As2 Be3 Li3 P1 (P4/nmm, no. 129) was studied in r2SCAN, where its calculated band-gap energy equals 1.37 eV.
Within HSE06, NaYCd₂Te₄ (sodium yttrium cadmium telluride) (P3̄m1, no. 164) is found to have a calculated band-gap energy of 1.82 eV.
TlTmTe₂ (thallium thulium telluride) (R3̄m, no. 166) was studied in HSE06 (remark: 4f levels left out), where its calculated band-gap energy equals 0.99 eV.
Within HSE06, Mn6 O12 Te1 (R3̄, no. 148) is found to have a calculated band-gap energy of 3.18 eV.
Bi1 Ni1 O21 Pb6 Si6 Tl1 (R3c, no. 161) was studied in HSE06, where its calculated band-gap energy equals 3.69 eV.
ordered Cd₀.₁₅Zn₀.₈₅O (Pmm2, no. 25) was studied in HSE06, where its calculated band-gap energy equals 1.89 eV.
Co3 Ge2 Mn3 Si1 (P6̄2m, no. 189) was studied in r2SCAN, where its calculated band-gap energy equals 0.00 eV.
Within HSE06, rhombohedral LaCoO₃ is found to have a calculated band-gap energy of 2.64 eV. As measured, it has a band gap of 0.3 eV.
YTiRuO₆ (yttrium titanium ruthenium oxide) (Pna2₁, no. 33) was studied in HSE06, where its calculated band-gap energy equals 2.38 eV.
Y₂Mo₄O₁₅ (yttrium molybdenum oxide) (P2₁/c, no. 14) was studied in DD-r2SCANH with spin-orbit coupling, where its calculated band-gap energy equals 6.21 eV. Measurements on Y2Mo4O15 (P21/c) find an optical gap of 3.5 eV (roughly, from a Tauc plot for an indirect gap, at an unstated temperature, by diffuse reflectance, on a powder).
HgSnAs₂ (mercury tin arsenide) (I4̄2d, no. 122) was studied in r2SCAN, where its calculated band-gap energy equals 0.00 eV.
Within r2SCAN, the Cs-Ag compound CsAg (Pm3̄m, no. 221) is found to have a calculated band-gap energy of 0.00 eV.
Within r2SCAN, Ni₃P₂ (nickel phosphide) (C2/m, no. 12) is found to have a calculated band-gap energy of 0.00 eV.
Within HSE06, Se6 Si2 Sn1 Ti1 (P3̄1c, no. 163) is found to have a calculated band-gap energy of 1.18 eV.
Within HSE06, Bi6 Br4 O6 Te1 (I4/mmm, no. 139) is found to have a calculated band-gap energy of 0.73 eV.
Within HSEsol, AcAs (actinium arsenide) (Fm3̄m, no. 225) is found to have a calculated band-gap energy of 0.32 eV.